compound & symmetry & case & measured & method & bulk modulus [GPa] \\
\hline
L12 Pd3Au & Pm-3m & - & - & DFT (PBEsol) & 198 \\
GeSi3 & P3m1 & -1% biaxial strain in the (0001) plane & - & DFT (PBEsol) & 94 \\
zircon-type scandium(III) phosphate & - & - & - & DFT (PBEsol) & 167 \\
PdAuCu₆ & Fm3̄m, cubic & - & - & EAM (force field) & 113 \\
rock-salt NaF & Fm-3m & - & bulk modulus = 46.5 GPa (rocksalt, 293 K) & DFT-LDA & 62 \\
MoW₂ & I4/mmm, tetragonal & - & - & DFT-LDA & 321 \\
B2 RuGa & - & - & - & DFT (PBEsol) & 227 \\
Ti₂HfCN₂ & I4/mmm, tetragonal & - & - & DFT (PBEsol) & 276 \\
Ca2NCl & R-3m & - & - & DFT (PBEsol) & 64 \\
Y₂AsPO₈ & I4̄m2, tetragonal & - & - & DFT (PBEsol) & 141 \\
rutile tin(IV) oxide & P4₂/mnm, tetragonal & at p = 6 GPa & SnO2 (P42/mnm) at ambient pressure: bulk modulus = 212.3 GPa (single crystal, 298 K, ultrasonic pulse superposition) & DFT (PBEsol) & 221 \\
hexagonal hafnium diboride & - & - & bulk modulus = 282 GPa (powder, radial X-ray diffraction under pressure) & DFT (PBEsol) & 266 \\